DFT results

With DSH, we obtain for LiZn2AlS4 (I-42m) a theoretical smallest direct gap of 4.888 eV.
Calculations on ordered Mg0.4Zn0.6O (Imm2, #44) with rev-vdW-DF2 yield a volume of 12.1 Å³/atom.
Calculations on Mg1 Sb1 Sr1 (I4/mmm, #139) (P = 4 GPa) with r2SCAN yield a change in volume of -7.952 %.
With LDA, we obtain for Al3 N1 P2 (I-4m2, #119) a shear modulus (Hill average) of 59.17 GPa, a Young's modulus (Hill average) of 150.7 GPa, an elastic constant C11 of 210.1 GPa, an elastic constant C12 of 53.22 GPa and an elastic constant C13 of 84.99 GPa.
Calculations on Ge1 Si9 Sn2 (P3m1, #156) with SevenNet-l3i5 (machine-learned potential) yield an elastic constant C44 of 27.15 GPa, a Poisson's ratio (Hill average) of 0.300, a Vickers hardness (empirical estimate) of 4.825 GPa, a longitudinal speed of sound in a polycrystal of 5.749 km/s, a transverse speed of sound in a polycrystal of 3.073 km/s and an elastic Debye temperature of 359.2 K.
Calculations on Sn2Ge5C (Cmm2) with PBEsol yield a bulk modulus of 71 GPa.
With PBEsol, we obtain for Mg1 O8 S2 Sr1 (P-3m1, #164) (remark: without LO-TO splitting) a highest zone-center phonon of 1160 cm-1.
With PET-OMAD-S (machine-learned potential), we obtain for Cu5 Rh1 (R32, #155) a bulk modulus of 171 GPa.
Calculations on L12 NbZn3 (Pm-3m) with r2SCAN yield a volume of 14.8 Å³/atom. Measurements on it find a volume of 15.22 Å³/atom (diffraction).
With LDA, we obtain for Sn5S4Te (R-3m) a volume of 24.5 Å³/atom.
With WC, we obtain for As1 Ge1 Mg1 P1 (I212121, #24) a theoretical smallest direct gap of 1.159 eV.
Calculations on RuSi (ruthenium monosilicide) (Pnma, #62) with PBEsol yield an electron-phonon coupling constant λ of 0.373 and an electrons' mean free path at 300 K of 4.203 nm.
With PET-OMat-S (machine-learned potential), we obtain for ordered Sn0.25Si0.125Ge0.625 (Cm, #8) a formation energy of 0.05 eV/atom.
With HSE06, we obtain for KS (dipotassium disulfide) (P63/mmc, #194) a volume of 30.7 Å³/atom.
Calculations on Cr4 Nb1 Ti1 (F-43m, #216) with r2SCAN yield a volume of 13.5 Å³/atom.
Calculations on B1 Cu1 Se1 Te1 (Cc, #9) with r2SCAN yield a formation energy of -0.02 eV/atom.
With HISS, we obtain for Ga1 Ni2 Ta1 (P4/mmm, #123) (at the lattice parameters of VNi2Ga) a theoretical band gap of 0.00 eV.
Calculations on Ir1 O4 Pd1 (Cmmm, #65) (+2.25% isotropic strain within the (001) plane) with BLYP yield a magnetic moment of 0.00 μB/atom.
Calculations on Mo3 S1 Se4 Te1 (Cm, #8) (-3.6% isotropic strain within the (100) plane) with r2SCAN+D3(BJ) yield a longest distance from Se to its first shell of neighbours of 2.545 Å and a strain normal to the (100) plane of 3.356 %.
With r2SCAN+rVV10, we obtain for Bi1 Ca1 Fe1 Hf1 O6 (R3, #146) (remark: not the ground state) a volume of 13.2 Å³/atom.
With SCAN+rVV10, we obtain for ordered Cd0.5Hg0.25Zn0.25Se0.75S0.25 (Pmm2, #25) (-2.4% isotropic strain within the (001) plane) (remark: doubtful: the cell isn't fully relaxed) an energy relative to the unstrained cell of 5.972 meV/atom and a mean in-plane stress, positive in tension of -1.392 GPa.
With r2SCAN, we obtain for F6 K1 Rh1 Sr1 (P312, #149) (+0.5% isotropic strain within the (11-20) plane) an energy relative to the unstrained cell of 0.146 meV/atom and a mean in-plane stress, positive in tension of 0.282 GPa.
Calculations on Mg1 Pt2 Y1 (Fm-3m, #225) with TM yield a density of states within about 0.2 eV of the Fermi level of 0.492 states/eV per atom and a mean Fermi velocity of 7.546 10⁵ m/s.
With PBEsol, we obtain for Ru3 W1 (Pmm2, #25) a formation energy of -0.03 eV/atom.